Formula; Symmetry; System; Theory; Remark; Result; experiment
MnFe3; R-3m; -; PBEsol; -; "DOS within ~0.2 eV of E_F 1.176 states/eV per atom; average v_F 2.761 10⁵ m/s; spin polarization near the Fermi level 48.75 %; largest on-site spin moment 1.993 μ_B"; -
Pt4Se4Te6Ti; P3m1, #156; (0001) biaxial strain, ε = -1.2%; rev-vdW-DF2; -; (0001) out-of-plane strain 1.713 %; -
Fe2PdPt; C2/m, #12; -; WC; -; magnetic moment per atom 1.58 μB per atom; -
In2N3Y; P-3m1, #164; -; PET-MAD-S 1.6 (machine-learned potential); -; volume per atom 13.2 Å3/atom; -
SbScSe2Te; -; two-dimensional crystal, in-plane ε_xx = ε_yy = +2%; HSEsol; doubtful; E_vac − E_CBM 5.07 eV; -
CdPbSSe; P63mc, #186; uniaxial strain ∥ [0001]: -2.25%, transverse dimensions constant; PBE; -; lowest optical phonon frequency at Γ (imaginary shown as negative) 13.78 cm-1; -
RuNb3O8; Immm; -; MACE-MPA-0 (machine-learned potential); -; ΔE_f -2.29 eV atom⁻¹; -
ordered LiCl0.75Br0.25; C2/m, #12; (010) biaxial strain, ε = -1.2%; PBEsol; -; electron effective mass m* 0.45 m_0; -
Al4S2SeTe; P3m1, #156; -; r2SCAN+D3(BJ); -; lowest optical phonon frequency at Γ (imaginary shown as negative) 22.09 cm-1; -
MoReS4; Pm, #6; (001) biaxial strain, ε = +1%; PBE+D3(BJ); -; "maximum first-shell Mo–neighbour separation r_max 2.449 Å; (001) out-of-plane strain -0.789 %"; -
GeSi2O6; C222; at 3 GPa; vdW-DF-C09; -; calculated minimum vertical band gap 4.757 eV; -
3R-tungsten disulphide; R3m, #160; (10-10) biaxial strain, ε = -1%; PBE+D3(BJ); -; "E_strain 1.807 meV per atom; mean in-plane stress (negative in compression) -1.708 GPa"; -
Al4N2PSb; P3m1, #156; -; vdW-DF-cx; -; DOS within ~0.2 eV of E_F 0.206 states/eV per atom; -
HfIn2O7W; Cm, #8; -; PBEsol; -; "D_calc 6.832 g/cc; average distance from each atom to its closest neighbor 1.957 Å; unit cell dimension a 6.633 Å; cell parameter along the b axis 9.425 Å; length of lattice vector c 5.568 Å; ∠(a, c) of the conventional cell 100.6 °"; -
ScInN2; R-3m; +2% biaxial strain in the (0001) plane, other dimensions held; HSE06; -; calculated minimum vertical band gap 2.465 eV; -
ordered GeS0.5Se0.5; Pmc21, #26; (001) biaxial strain, ε = +3%; LDA; -; calculated minimum vertical band gap 0.883 eV; unstrained GeS0.5Se0.5 (alloy, Pnma): smallest direct gap 1.38 eV (polarised absorption and photoreflectance)